Formula & Space group & System & expt. & Method & Remark & Result \\
\hline
rhombohedral perovskite AlBiO3 & - & for T = 300 K & - & r2SCAN meta-GGA & - & κ_lat (a axis) 4.6 W/mK; b-axis lattice thermal conductivity 4.6 W/mK; c-axis phonon thermal conductivity kph 5.1 W/mK \\
Ba2ZnSi2O7 & C2/c & at 600 K & - & r2SCAN meta-GGA & - & phonon thermal conductivity (κph) 1.8 W/mK; κL (isotopically pure) 1.8 W/mK; κ_lat (grain size 100 nm) 1.5 W/mK; lattice thermal diffusivity αL 0.73 mm²/s; heat capacity at constant volume (Cv) 2.50 MJ/(m³ K); Cv-weighted anharmonic phonon linewidth as % of frequency 5.3 \\
triclinic RuSi4P4 & No. 1 & for T = 300 K & - & r2SCAN meta-GGA & - & κ_lat (a axis) 42 W/mK; b-axis lattice thermal conductivity 42 W/mK; c-axis phonon thermal conductivity kph 41 W/mK \\
MgCO3 & P321 & at 300 K & MgCO3 (magnesite, R-3c): thermal conductivity = 5.83 W/(m K) (polycrystal, 298 K, average over crystal orientations), thermal conductivity = 5.84 W/(m K) (293 K) & r2SCAN meta-GGA & - & κ_lat (a axis) 10 W/mK; b-axis lattice thermal conductivity 10 W/mK; c-axis phonon thermal conductivity kph 8.2 W/mK \\
Ba2CaWN4 & Fddd & at 300 K & - & r2SCAN meta-GGA & - & κ_lat (a axis) 0.91 W/mK; b-axis lattice thermal conductivity 0.80 W/mK; c-axis phonon thermal conductivity kph 0.77 W/mK \\
cubic La2O3 & No. 206 & for T = 300 K & - & r2SCAN meta-GGA & - & phonon thermal conductivity (κph) 6.5 W/mK; κL (isotopically pure) 6.5 W/mK; κ_lat (grain size 100 nm) 3.6 W/mK; lattice thermal diffusivity αL 3.3 mm²/s; heat capacity at constant volume (Cv) 1.95 MJ/(m³ K); Cv-weighted anharmonic phonon linewidth as % of frequency 2.3 \\
NaLiNb2O4 & P-3m1 & at 600 K & - & r2SCAN meta-GGA & - & κ_lat (a axis) 12 W/mK; b-axis lattice thermal conductivity 12 W/mK; c-axis phonon thermal conductivity kph 2.4 W/mK \\
monoclinic Ca5N2S2 & No. 12 & for T = 600 K & - & r2SCAN meta-GGA & - & κ_lat (a axis) 2.1 W/mK; b-axis lattice thermal conductivity 2.4 W/mK; c-axis phonon thermal conductivity kph 1.9 W/mK \\
YGaTeO6 & P-31c & at 300 K & - & r2SCAN meta-GGA & - & κ_lat (a axis) 12 W/mK; b-axis lattice thermal conductivity 12 W/mK; c-axis phonon thermal conductivity kph 9.2 W/mK \\
SrRuIrO6 & P312 & at 600 K & - & r2SCAN meta-GGA & - & phonon thermal conductivity (κph) 2.9 W/mK; κL (isotopically pure) 2.9 W/mK; κ_lat (grain size 100 nm) 2.4 W/mK; lattice thermal diffusivity αL 1.0 mm²/s; heat capacity at constant volume (Cv) 2.77 MJ/(m³ K); Cv-weighted anharmonic phonon linewidth as % of frequency 3.8 \\
AgGa5S8 & P-42m & at 600 K & - & r2SCAN meta-GGA & - & phonon thermal conductivity (κph) 1.8 W/mK; κL (isotopically pure) 1.8 W/mK; κ_lat (grain size 100 nm) 1.4 W/mK; lattice thermal diffusivity αL 0.96 mm²/s; heat capacity at constant volume (Cv) 1.84 MJ/(m³ K); Cv-weighted anharmonic phonon linewidth as % of frequency 3.9 \\
hexagonal Zn2CuSr2P3 & No. 194 & for T = 300 K & - & r2SCAN meta-GGA & - & phonon thermal conductivity (κph) 5.9 W/mK; κL (isotopically pure) 6.0 W/mK; κ_lat (grain size 100 nm) 3.9 W/mK; lattice thermal diffusivity αL 3.1 mm²/s; heat capacity at constant volume (Cv) 1.88 MJ/(m³ K); Cv-weighted anharmonic phonon linewidth as % of frequency 2.0 \\
δ-GaSe & - & for T = 600 K & - & r2SCAN+rVV10 & - & κ_lat (a axis) 11 W/mK; b-axis lattice thermal conductivity 11 W/mK; c-axis phonon thermal conductivity kph 0.64 W/mK \\
orthorhombic InMnZnS4 & No. 74 & for T = 300 K & - & r2SCAN meta-GGA & metallic, and in good metals electrons carry most of the heat; the lattice part leaves out scattering by electrons, so may be too high & κ_lat (a axis) 5.1 W/mK; b-axis lattice thermal conductivity 4.9 W/mK; c-axis phonon thermal conductivity kph 4.7 W/mK \\
tetragonal ZnNdAsO & No. 129 & for T = 300 K & - & r2SCAN meta-GGA & - & κ_lat (a axis) 7.7 W/mK; b-axis lattice thermal conductivity 7.7 W/mK; c-axis phonon thermal conductivity kph 3.0 W/mK \\
orthorhombic CrCaSrF7 & No. 62 & for T = 300 K & - & r2SCAN+U & - & κ_lat (a axis) 1.2 W/mK; b-axis lattice thermal conductivity 1.3 W/mK; c-axis phonon thermal conductivity kph 1.6 W/mK \\
monoclinic Tb2OS2 & No. 14 & for T = 600 K & - & r2SCAN meta-GGA & - & κ_lat (a axis) 1.8 W/mK; b-axis lattice thermal conductivity 2.2 W/mK; c-axis phonon thermal conductivity kph 1.9 W/mK \\
monoclinic V3Si2O8 & No. 7 & for T = 300 K & - & r2SCAN+U & - & phonon thermal conductivity (κph) 15 W/mK; κL (isotopically pure) 15 W/mK; κ_lat (grain size 100 nm) 7.9 W/mK; lattice thermal diffusivity αL 5.3 mm²/s; heat capacity at constant volume (Cv) 2.74 MJ/(m³ K); Cv-weighted anharmonic phonon linewidth as % of frequency 0.95 \\
Sr2ScGaO5 & Ima2 & at 300 K & - & r2SCAN meta-GGA & - & κ_lat (a axis) 3.1 W/mK; b-axis lattice thermal conductivity 3.1 W/mK; c-axis phonon thermal conductivity kph 3.1 W/mK \\
orthorhombic MnBiSr2S5 & No. 36 & for T = 300 K & - & r2SCAN meta-GGA & - & phonon thermal conductivity (κph) 0.87 W/mK; κL (isotopically pure) 0.87 W/mK; κ_lat (grain size 100 nm) 0.77 W/mK; lattice thermal diffusivity αL 0.55 mm²/s; heat capacity at constant volume (Cv) 1.59 MJ/(m³ K); Cv-weighted anharmonic phonon linewidth as % of frequency 5.7 \\
tetragonal TaAlO4 & No. 88 & for T = 300 K & TaAlO4 (C2/m): thermal conductivity = 3.9 W/(m K) (polycrystal, 94.5% dense, 298 K, laser flash with DSC heat capacity) & r2SCAN meta-GGA & - & κ_lat (a axis) 9.4 W/mK; b-axis lattice thermal conductivity 9.4 W/mK; c-axis phonon thermal conductivity kph 7.3 W/mK \\
K3SbO3 & P213 & at 300 K & - & r2SCAN meta-GGA & - & phonon thermal conductivity (κph) 0.75 W/mK; κL (isotopically pure) 0.75 W/mK; κ_lat (grain size 100 nm) 0.69 W/mK; lattice thermal diffusivity αL 0.43 mm²/s; heat capacity at constant volume (Cv) 1.74 MJ/(m³ K); Cv-weighted anharmonic phonon linewidth as % of frequency 5.1 \\
Ba2SnTe2S2 & P21/m & at 300 K & - & r2SCAN+rVV10 & - & κ_lat (a axis) 0.71 W/mK; b-axis lattice thermal conductivity 0.78 W/mK; c-axis phonon thermal conductivity kph 0.78 W/mK \\
Ba2Sn & Pnma & at 600 K & - & r2SCAN meta-GGA & - & phonon thermal conductivity (κph) 0.45 W/mK; κL (isotopically pure) 0.45 W/mK; κ_lat (grain size 100 nm) 0.41 W/mK; lattice thermal diffusivity αL 0.48 mm²/s; heat capacity at constant volume (Cv) 0.93 MJ/(m³ K); Cv-weighted anharmonic phonon linewidth as % of frequency 6.4 \\